DFT results

Crystal & Space group & System & Functional & Remark & Result & expt. \\
\hline
trigonal Pd1 Se1 & No. 164 & copper at the palladium position ($\mathrm{Cu_{Pd}}$), substituted fraction x = 1/18 & SevenNet-0 (machine-learned potential) & - & ΔE$_{sub}$ 0.4 eV & - \\
monoclinic Bi1 Sb3 Se2 Te4 & No. 6 & 2D slab, 2 layers thick & HSE06@PBE & - & theoretical band gap 0.6 eV & - \\
rhombohedral Br1 Cl1 Li1 Na1 & No. 160 & tellurium at the bromine position ($\mathrm{Te_{Br}}$), -1.5% biaxial strain in the (0001) plane, 1/7 doping & PBE & - & lattice parameter along the a axis 3.893 Å; c 20.18 Å; average of the 6 shortest interatomic distances from the doping site 2.978 Å; change in cell volume per atom 2.156 % & - \\
tetragonal Al7 Ba1 Ge1 Sr1 & No. 99 & neutral oxygen interstitial ($\mathrm{O_{i}}$), periodic cell with 30 atoms & PBE & - & greatest distance moved by any host atom 0.349 Å & - \\
rh-In$_2$O$_3$ (0001) surface & - & film thickness 9.7 Å & HSE06@PBE & - & EA 4.9 eV & In2O3 (Ia-3): electron affinity = 4.3 eV \\
tetragonal SnO & - & - & LDA & - & average volume per atom 17 Å^3/atom & volume = 18.13 Å³/atom (296 K, diffraction) \\
TiV3Al2C2 & P3m1 & (11-20) surface, 7.3 Å film & PBEsol & - & avg. NN distance r$_{NN}$ 2.135 Å; slab thickness between the outermost nuclei 5.975 Å; smallest interatomic separation 1.893 Å & - \\
monoclinic Cd5 Hg1 S3 Se1 Te2 & No. 6 & - & PET-OMAD-S+D3(BJ) (machine-learned potential) & - & Voigt–Reuss–Hill shear modulus 14.23 GPa; Hill-averaged Young's modulus 39.24 GPa; highest Γ-point phonon frequency of the simulation cell 292.5 1/cm; energy of mixing ΔE$_{mix}$ (reference states: Cd$_5$HgS$_3$Te$_3$ and Cd$_5$HgS$_3$Se$_3$, both in space group Pm) 2.429 meV per atom; Poisson's ratio (Hill) 0.379; aggregate compressional wave velocity V$_P$ 3.474 km s⁻¹ & - \\
Pb3Sn3S3Te2Se & Cm & neutral S vacancy (site 2 of 2), 36-atom cell & PBEsol & - & average nearest-neighbor outward relaxation at the defect site -0.078 Å; greatest distance moved by any host atom 0.270 Å & - \\
monoclinic Al3 As1 P1 Sb1 (010) surface & No. 8 & film thickness 4.1 Å & PBE & - & IP 5.4 eV & - \\
orthorhombic As1 P1 Ta2 (010) surface & No. 44 & film thickness 5.1 Å & r2SCAN & - & work function φ 4.6 eV & - \\
2H-MoTe$_2$ & - & 2D slab, 2 layers thick & LDA (VWN) & doubtful & electron effective mass 0.56 m_0 & - \\
triclinic Al1 Ga3 Li4 O8 & No. 1 & - & r2SCAN & - & electron effective mass 0.44 m_0 & - \\
orthorhombic B2 Fe1 Ni1 & No. 31 & - & RPBE & doubtful & N(E) within ~0.2 eV of E$_F$ 0.291 states/eV per atom & - \\
Co1 Si2 & - & (110)-oriented slab, ca. 11 Å thick & PBEsol & - & theoretical band gap 0.0 eV & - \\
Sc2AlN3 & P-3m1 & (10-10) surface, 10.8 Å film & r2SCAN & - & IP 4.0 eV & - \\